Simulation summary

Calculations on cadmium diarsenide in #98 (-1.5% biaxial strain in the (110) plane) with DD-r2SCANH yield a computed energy gap of 1.06 eV. As measured, unstrained CdAs2 (I4122) has a band gap of 1.0 eV (approximate value, crystalline).
With GW (G₀W₀@HSE06), we obtain for MoSnS4 in #82 (remark: doubtful) a computed energy gap of 0.59 eV.
With SOGGA11, we obtain for BaGa in #12 (remark: doubtful) a computed energy gap of 0.00 eV.
With PBEsol+D3, we obtain for CsAuCdSe2 in Cmme a computed energy gap of 1.59 eV.
With optB88-vdW, we obtain for LiYS2 in I41/amd a computed energy gap of 2.02 eV.
Calculations on Mg2KGaS4 in #121 (on the lattice of Mg2AgGaS4) with r2SCAN yield a computed energy gap of 3.68 eV.
Calculations on MgPd2Ag3 in P6/mmm with HSE06 yield a computed energy gap of 0.00 eV.
Calculations on cubic perovskite barium zirconate with LDA yield a computed energy gap of 3.10 eV. In the lab, it shows a band gap of 5.3 eV (cubic perovskite).
Calculations on calcium telluride in #194 (at 1.5 GPa, started as wurtzite) with TASK yield a computed energy gap of 3.14 eV. Measurements on CaTe (Fm-3m) at ambient pressure find an optical gap of 4.1 eV.
Calculations on Ga5N4P in #44 with TASK yield a computed energy gap of 0.62 eV.
With SCAN+rVV10, we obtain for Cd2Mg2S3Se in #160 a computed energy gap of 2.16 eV.
With optPBE-vdW, we obtain for KAg2PTe4 in #121 a computed energy gap of 0.00 eV.
With SCAN, we obtain for GeSb2S4 in R-3m (-3% biaxial strain in the (0001) plane, other dimensions held) a computed energy gap of 0.42 eV.
With DD-PBE0, we obtain for Ca2HgZnS4 in R3m a computed energy gap of 2.36 eV.
With PBEsol, we obtain for Sr2RuHgO6 in #12 a computed energy gap of 0.00 eV.
With r2SCAN+rVV10, we obtain for CoNi5 in #123 (+1.6% uniaxial strain along [110], other dimensions held) a computed energy gap of 0.00 eV.
Calculations on CoPt8 in #139 with HISS yield a computed energy gap of 0.00 eV.
With optB88-vdW, we obtain for Al4CO4 in Cmc21 (+0.75% uniaxial strain along [001]) a computed energy gap of 3.88 eV.
Calculations on Cd2SnSiBi4 in #121 with PBEsol yield a computed energy gap of 0.00 eV.
Calculations on RbAgH2Cl4 in #23 (on the lattice of RbAgH2Br4) with HSE06 yield a computed energy gap of 4.68 eV.
Calculations on Ta2Rh in I4/mcm with HSEsol yield a computed energy gap of 0.00 eV.
With r2SCAN+rVV10, we obtain for BaCrNiAs2 in I-4m2 (+3.6% biaxial strain in the (100) plane, other dimensions held) (remark: doubtful) a computed energy gap of 0.00 eV.
Calculations on tetragonal LaOF in P4/nmm with HSE06 yield a computed energy gap of 6.39 eV.
Calculations on Li2InGaTe4 in #82 (at 8 GPa) with HSE06 yield a computed energy gap of 2.37 eV.